Computed values

Calculations on Mn2OSe (Fdd2) with DFT (PBEsol) (remark: doubtful: it relaxed to a cell whose proportions differ from the given one's by over 8%) yield a mean electron mass of 1.42 m_e.
Calculations on Ga3BN4 (P-43m) with HSE06 hybrid DFT yield an energy of mixing from BN and GaN in the F-43m structure of 215.9 meV/atom.
With r2SCANh, we obtain for lanthanum iridium oxide (La6IrO12) (R-3) a computed band gap of 2.03 eV.
With PBEsol+DMFT, we obtain for barium lanthanum vanadium oxide (BaLaV2O5) (P4/mmm) a largest lasting moment of a d shell in the paramagnet of 1.976 μB, a largest instantaneous moment of a d shell of 2.316 μB and a mass enhancement of the quasiparticles of 4.594.
With DFT-LDA, we obtain for zirconium lead oxide (Zr3PbO8) (P-43m) a computed smallest direct gap of 2.500 eV.
Calculations on ordered Mg0.25Cd0.75Se0.25Te0.75 (C2) (using the MgMn3SeTe3 cell parameters) with LC-ωPBE yield a computed band gap of 6.46 eV.
With PET-OMAD-S (machine-learned potential), we obtain for calcium magnesium sulfide (CaMgS2) (R-3m) a shear modulus (Hill average) of 41.52 GPa, a Young's modulus (Hill average) of 103.4 GPa, an elastic constant C11 of 118.7 GPa, an elastic constant C12 of 39.31 GPa, an elastic constant C13 of 42.58 GPa and an elastic constant C33 of 121.4 GPa.
With HISS, we obtain for ordered NiSn1.25Ge0.75 (P-43m) (+2.4% strain along the [001] axis, no transverse cell relaxation) a computed band gap of 0.00 eV.
Calculations on rhombohedral MoS2 (under uniaxial strain of -2% in the [1-100] direction) with HSE06+D3 yield a volume of 17.4 Å³/atom. In experiments on unstrained MoS2 (R3m), the volume is 17.73 Å³/atom (diffraction).
With vdW-DF2, we obtain for the Ir-Rh-Hg-Ga compound IrRhHgGa (F-43m) a lowest optical phonon at the zone centre (negative if imaginary) of 79.79 cm⁻¹.
With r2SCAN meta-GGA, we obtain for TiIrAgAl6 (P4mm) a volume of 18.4 Å³/atom.
Calculations on Li5NBr2 (Immm) (at 12 GPa) with DFT (PBEsol) yield a lowest optical phonon at the zone centre (negative if imaginary) of 101.4 cm⁻¹, a mean electronic relative permittivity of 4.318 and a long-wavelength refractive index (mean over directions) of 2.078.
Calculations on cesium platinum hydride (Cs2PtH2) (I4/mmm) with r2SCAN meta-GGA yield a mean electronic relative permittivity of 4.408 and a long-wavelength refractive index (mean over directions) of 2.100.
With DFT (PBEsol), we obtain for sodium silver scandium chloride (Na2AgScCl6) (R-3) a hole mass (harmonic mean over directions) of 1.452 m_e, a shear modulus (Hill average) of 9.01 GPa, a Young's modulus (Hill average) of 24.70 GPa, an elastic constant C11 of 41.44 GPa, an elastic constant C12 of 25.74 GPa and an elastic constant C13 of 26.78 GPa.
With rev-vdW-DF2, we obtain for barium lead iodide (BaPbI) (R-3m) a shear modulus (Hill average) of 7.68 GPa, a Young's modulus (Hill average) of 20.01 GPa, an elastic constant C11 of 32.49 GPa, an elastic constant C12 of 16.50 GPa, an elastic constant C13 of 11.68 GPa and an elastic constant C33 of 17.68 GPa.
Calculations on the Fe-Ni compound Fe3Ni (P6_3/mmc) with DFT (PBEsol) (remark: not the ground state) yield a volume of 10.1 Å³/atom.
With r2SCAN meta-GGA, we obtain for V3PtS3Se5 (P3m1) (using the Sn3PtS3Se5 cell parameters) a net moment of 0.30 μB/atom.
With r2SCAN+D3(BJ), we obtain for ordered Bi2S0.5Se1.5Te (R3m) a volume of 30.3 Å³/atom.
Calculations on wurtzite AlP (P63mc) with HSE06 hybrid DFT yield a computed smallest direct gap of 3.306 eV. Measurements on AlP (zincblende, F-43m) find a smallest direct gap of 3.63 eV (4 K, optical).
With PET-OMat-S (machine-learned potential), we obtain for Heusler ScCo2Sn a lowest optical phonon at the zone centre (negative if imaginary) of 183.4 cm⁻¹.
With PET-MAD-S 1.6+D3(BJ) (machine-learned potential), we obtain for ZnBiInS4 (Imma) an energy of formation of -0.74 eV/atom.
With r2SCAN meta-GGA, we obtain for the Lu-Zn-Ga compound LuZnGa2 (P4/mmm) a resistivity times mean free path, ρλ (in the basal plane) of 14.28 10⁻¹⁶ Ω m² and a resistivity times mean free path, ρλ (along c) of 12.36 10⁻¹⁶ Ω m².
With PET-MAD-S 1.6+D3(BJ) (machine-learned potential), we obtain for AgGa3As2Se2 (P-4m2) (+2.4% biaxial strain parallel to (110)) a lowest optical phonon at the zone centre (negative if imaginary) of 32.23 cm⁻¹.
With HSE06 hybrid DFT, we obtain for Nb3CON (Imm2) a volume of 11.5 Å³/atom.